First-principles data

Al3PAs2 (P3m1), +1% biaxial strain in the (0001) plane | PBE+D3(BJ) | volume per atom 22.3 A^3/atom
Fe4Co intermetallic (Fmmm), biaxially strained by +2% in the (001) plane | GGA-PBEsol | spin polarization around the Fermi energy -0.10 % | maximum atom-resolved spin moment 2.527 μ_B | mean biaxial stress (tension positive) 6.323 GPa
Al2PSb (P3m1) | PET-OMat-S (machine-learned potential) | formation energy -0.30 eV atom⁻¹
M'-type TaLuO4 | LAK | volume per atom 12.2 A^3/atom [measured: volume = 11.92 Å³/atom (diffraction)]
ytterbium tin tungsten oxide YbSnWO6 (P4mm), P = 6 GPa | GGA-PBEsol | lattice constant a 3.827 Å | lattice parameter c 7.917 Å | density 8.187 g/cm^3 | nearest-neighbor distance averaged over all atoms 1.963 Å | minimum first-shell distance around W 1.843 Å | largest W–ligand distance in the first coordination shell 1.916 Å
cubic CsPbF3 (Pm-3m), -0.75% uniaxial strain along [001] | HSE | calculated smallest valence-to-conduction band gap at the same k-point 3.664 eV
Cd5S3SeTe (Imm2) | GGA-PBE | conduction-band effective mass 0.07 m_0
WHfEuNaO6 (F-43m) | GGA-PBEsol | maximum atom-resolved spin moment 6.725 μ_B
ordered Ta0.5Nb0.5C (R-3m), +1% strain applied along the [11-20] axis | GGA-PBEsol | mean transverse strain ε_trans -0.240 %
GaGe2InTe5 (P3m1) | r²SCAN (remark: doubtful: it includes the strain energy of another functional's geometry) | formation energy -0.16 eV atom⁻¹
Sc4Al3N7 (R-3m) | r²SCAN | volume per atom 10.1 A^3/atom
Li2Lu intermetallic (Fd-3m) | WC | lowest optical phonon frequency at Γ (imaginary shown as negative) 86.16 1/cm